formula, symmetry, system, method, remark, result, expt.
tetragonal Nb₃B₂, "P4/mbm, #127", -, r²SCAN, -, surface energy γ of the lowest-energy face in its most stable termination at the boron-rich limit 2.95 J/m², -
rhombohedral CdAlSbSe, "R3m, #160", -, HSE06+D3, -, calculated E_gap 1.36 eV, -
tetragonal AgCuAl₂Te₄, "I4̄, #82", -, "an optimally tuned hybrid (PBE-based, with a spin-orbit correction)", -, calculated band gap indirectness (E_dir − Eg) from the optimally tuned hybrid 0.00 eV, -
trigonal Cr₃TeI₇, "P3m1, #156", -, r2SCAN+rVV10, -, sliding energy barrier 1.65 meV/Å²; energy barrier for interlayer sliding at the more resistant gap if two exist 1.65 meV/Å², -
Ti2Mn3Ge, P63/mmc, -, r²SCAN, the magnetic order is undecided, maximum atomic magnetic moment μ_max 2.62 μ_B; spontaneous magnetization 0.14 T; magnitude of the spin polarisation P at the Fermi energy 29 %, -
trigonal Eu₂PBr₂, "P3̄m1, #164", -, r2SCAN+rVV10, -, cell volume per atom 30.3 A^3/atom, -
monoclinic NbWO₅, "C2/c, #15", -, r2SCAN+U, -, calculated E_gap 1.31 eV, -
cubic AcB₆(211), "Pm3̄m, #221", -, r²SCAN, -, electron work function 3.70 eV, -
triclinic YAg₈Ga₇O₁₆, "P1, #1", -, r2SCANh, -, calculated electronic band gap Eg with SOC included 1.50 eV; calculated density 6.30 g/cm³; energy above the lowest-energy combination of other phases 104 meV per atom, -
Co14Pd, P42/mnm, (100) surface, r²SCAN, -, γ_surf 2.27 J/m², -
rhombohedral Sc₂Fe₃Au, "R3̄m, #166", -, r²SCAN, -, calculated E_gap 0.00 eV, -
NaGdGeO4, Pnma, (010) surface, r2SCAN+rVV10, about 0.8 eV less on a face of like energy, electron affinity at the semilocal level 2.13 eV; ionisation potential from a semi-local functional 6.36 eV, -
rhombohedral Zn₂In₂S₅, "R3m, #160", -, r2SCAN+rVV10, -, cell volume per atom 21.8 A^3/atom, volume 22.00 Å³/atom (diffraction)
trigonal Ca₃Al₃NbSi₂O₁₄, "P321, #150", -, derived from a search for surface states (r2SCAN), -, surface-to-bulk band gap ratio (semilocal DFT) 75 %, -
hexagonal Sr₂Mg₁₂Pd₇, "P6̄, #174", -, r2SCAN+rVV10, -, calculated density 4.73 g/cm³; energy above the lowest-energy combination of other phases 26 meV per atom; cohesive energy per atom 3.19 eV/atom; N(EF) 0.33 per eV per atom, -
monoclinic Ir₃₂In₁₅B₃₂P, "C2/m, #12", -, r²SCAN, -, cell volume per atom 12.6 A^3/atom, -